Simulation summary

compound  symmetry  functional  volume [Å³/atom]  observed
LuCo3B2  P6/mmm  r²SCAN+D4  10.3  volume 10.77 Å³/atom (diffraction)